formula	space group	functional	remark	E_form [eV/atom]	experiment
aluminum indium sulfide AlIn3S4	Pm-3m, no. 221	HSE06	-	-0.4	-
copper indium oxide CuInO2	Pna2_1, no. 33	r²SCAN	-	-1.1	-
W-Mo-Ni-Al compound WMoNiAl	F-43m, no. 216	HSE06	doubtful: a missing or small moment may come from starting with too little spin, or none	0.0	-
In4NAs2Bi	I-4, no. 82	SevenNet-l3i5 (machine-learned potential)	-	0.1	-
ZrZnAl2	P4/mmm	HSE06	doubtful: it includes the strain energy of another functional's geometry	-0.5	-
AuSeH	P-1, no. 2	r2SCAN+D3(BJ)	-	0.0	-
Li2RhO2F	P-3m1, no. 164	SevenNet-0 (machine-learned potential)	-	-1.8	-
magnesium cadmium mercury selenide Mg2CdHg4Se7	R3m, no. 160	r²SCAN	-	-0.7	-
MnV2O4	Fd-3m	r2SCAN+rVV10	not the ground state	-2.5	-
cesium lead oxide Cs2Pb2O3	I2_13, no. 199	HSE06	-	-1.2	-
copper bismuth selenide Cu3BiSe4	P-43m, no. 215	r²SCAN	-	-0.2	-
Au-Pd-In compound AuPdIn2	Pm, no. 6	r²SCAN	-	-0.4	-
Sr-Mg-Zn-Ga compound SrMg2Zn2Ga2	R-3m, no. 166	OFR2	doubtful: it includes the strain energy of another functional's geometry	-0.3	-
Y2PtAu	Fm-3m	LDA	-	-1.0	-
Hf2TiS3Se3	R3, no. 146	LDA	-	-1.4	-
scandium indium aluminum nitride Sc2InAlN4	R3m, no. 160	vdW-DF3-opt2	-	-1.3	-
Y-Ir-Ga compound Y2IrGa3	Cm, no. 8	OFR2	doubtful: it includes the strain energy of another functional's geometry	-0.8	-
antifluorite Li2S	Fm-3m	PET-OMAD-S (machine-learned potential)	-	-1.4	formation enthalpy = -441.4 kJ/mol, or -1.525 eV/atom (298 K)
Ga-Al-Bi compound GaAlBi2	R3m, no. 160	vdW-DF3-opt1	-	0.1	-
gallium aluminum oxide GaAlO3	R3c, no. 161	HSE06	-	-2.6	-
BeCdHgSe3	Cm	TM	-	-0.4	-
Cd3Zn3S2Se4	P3m1, no. 156	GGA-PBEsol	-	-0.6	-
Ca-Y-Pt compound CaYPt2	P4/mmm, no. 123	PET-OMat-S (machine-learned potential)	-	-1.1	-
lead cadmium telluride PbCd2Te3	Pmn2_1, no. 31	GGA-PBEsol	-	-0.3	-
InGa5P3As3	P3m1, no. 156	GGA-PBEsol	-	-0.3	-
cesium rubidium tin bromide CsRbSn2Br6	R32, no. 155	r2SCAN+D3(BJ)-ATM	-	-1.5	-
scandium vanadium boride ScV3B8	P6/mmm, no. 191	r²SCAN	-	-0.8	-
sodium lithium thallium iodide Na2LiTlI4	Cmmm, no. 65	GGA-PBEsol	-	-1.2	-
MgZn2Ge3As6	C2	GGA-PBEsol	-	-0.1	-
hafnium palladium silicide HfPdSi	P-6m2, no. 187	HSE06	-	-0.9	-
Ge5Sn3	R3m, no. 160	HSE06	-	0.1	-
copper hafnium phosphide CuHfP2	P4/nmm, no. 129	MS2	-	-0.7	-